Computed values

SnCdSe2 (space group R3m)
functional: HSE06@PBE
calculated band gap: 1.07 eV

Ba2 Cu1 O2 Te1 (space group P4/mmm)
functional: rev-vdW-DF2
calculated band gap: 0.00 eV

Si9 Sn5 (space group R3m), lattice fixed to that of Ge5Si9
functional: DFT-PBE
calculated band gap: 0.00 eV

hexagonal K3Sb
functional: HSE06@PBE
calculated band gap: 0.98 eV
experiment: band gap 1.1 eV (α)

Cr1 N2 Nb1 (space group Pmm2), +2.4% strain along [001], no Poisson relaxation
functional: DFT-PBEsol
calculated band gap: 0.00 eV

NbN (space group I41md)
functional: DFT-PBEsol
calculated band gap: 0.24 eV
experiment: NbN (δ, cubic, Fm-3m): band gap 0 eV (a metal, no gap)

Al2 Mg1 O6 Si1 (space group P-3m1), -1.5% equibiaxial strain in (0001)
functional: r2SCAN0
calculated band gap: 4.86 eV

O4 Sn1 Zr1 (space group Cmmm), -3% equibiaxial strain in (010)
functional: DFT-HSE06
calculated band gap: 4.33 eV

Mn6ZnSnC2 (space group P4/mmm)
functional: PW91
calculated band gap: 0.00 eV

Br2 P1 Pb1 Sc1 (space group P-6m2), under an applied pressure of 4.5 GPa
functional: r2SCAN+rVV10
calculated band gap: 0.81 eV

Cd1 Mg1 Te4 Zn2 (space group Cm), +2.25% equibiaxial strain in (001)
functional: PBE+D3(BJ)
calculated band gap: 1.31 eV

I1 K1 (space group Pm-3m)
functional: GW (G0W0@PBE)
calculated band gap: 5.09 eV
experiment: I1 K1 (rocksalt, Fm-3m): band gap 6.2 eV

Ca1 Ga1 H1 Sn1 (space group P3m1)
functional: GW (G0W0@PBE)
calculated band gap: 0.58 eV

Zr6NiTe2 (space group P-62m), +3.6% biaxial strain in the (0001) plane, other dimensions held
functional: RPBE
calculated band gap: 0.00 eV

Hf1 O4 Zr1 (space group P-4m2), -1.2% equibiaxial strain in (001)
functional: HSE06@PBE
calculated band gap: 6.36 eV

C1 N2 Ta3 (space group C2/m), +1% strain along [100], no Poisson relaxation
functional: optB88-vdW
calculated band gap: 0.00 eV

Ge4 Ni2 Pd1 Pt1 (space group Pm)
functional: DFT (LDA)
calculated band gap: 0.00 eV

cubic AlF3, +0.75% equibiaxial strain in (111)
functional: DFT-PBEsol
calculated band gap: 7.49 eV
experiment: unstrained AlF3 (R-3c): band gap 11.0 eV (approximate value)

Ge2 Ni1 Pt1 (space group Pmc21), +1.2% equibiaxial strain in (001)
functional: SCAN
calculated band gap: 0.00 eV

Ga1 In1 S2 (space group P-6m2), -1.2% strain applied along the [0001] axis
functional: HSE06@PBE
calculated band gap: 1.69 eV

Mg1 O2 Zn1 (space group Cm), Cm-ordered, unlike-pair fraction 56%
functional: WC
calculated band gap: 1.97 eV
experiment: Mg0.5Zn0.5O (alloy): band gap 4.5 eV (film, metastable solid solution)

W2S3Se (space group P-6m2), P-6m2 order with 20% unlike pairs
functional: rev-vdW-DF2
calculated band gap: 0.56 eV

Al1 Cu2 O4 Sc1 (space group P-3m1), lattice fixed to that of ScCu2GaO4
functional: DFT-HSE06
calculated band gap: 3.29 eV

Sc6BiSb (space group P-6m2)
functional: RPBE
calculated band gap: 0.00 eV

O10 Ta3 V1 (space group Pm), lattice fixed to that of Ta3NbO10
functional: DFT-PBEsol
calculated band gap: 0.81 eV

CdZnO2 (space group P3m1), -0.75% biaxial strain in the (0001) plane
functional: DFT-PBEsol
calculated band gap: 0.00 eV

HgBe7Te8 (space group Pm)
functional: HSE06@PBE
calculated band gap: 1.86 eV

Ge1 O8 Sn3 (space group Pmmm)
functional: GLLB-SC
calculated band gap: 2.70 eV

Al2 Ba1 Hf1 O6 (space group P4/mmm)
functional: HSE06@PBE
calculated band gap: 3.85 eV

WO3 (space group Pm-3m), -2% biaxial strain in the (001) plane
functional: DFT-HSE06
calculated band gap: 1.62 eV
experiment: unstrained WO3 (phase not stated): band gap 2.8 eV (orthorhombic)

F3 Rb1 Sn1 (space group Pm-3m), lattice fixed to that of CsSnF3
functional: DFT-PBEsol
calculated band gap: 1.61 eV

NbW3C4 (space group Imm2), +1.5% biaxial strain in the (100) plane
functional: DFT-PBE
calculated band gap: 0.00 eV